Calculated properties

At the SevenNet-l3i5 (machine-learned potential) level, Mg substituting for Al (site 3 of 3) in GaAl5N6 [R3] (1 in 20) shows a substitutional energy of 2.64 eV. At the AM05 level, a (1 0 0)-oriented monoclinic CoCu surface [C2/m] (4.0 Å slab) shows a WF of 4.75 eV. In the lab, BP (F-43m) shows a band gap of 2.0 eV (300 K). At the PW91 level, wurtzite boron monophosphide shows a computed bandgap energy of 1.12 eV. According to hybrid DFT (HSE06), Sb on the W site in hexagonal ordered W$_{0.5}$Mo$_{0.5}$Se$_{2}$ [P$\bar{6}$m2] (substituted fraction x = 1/4) has a total spin magnetic moment of the cell of 1 μ_B and a maximum site-projected spin moment of 0.263 μ_B.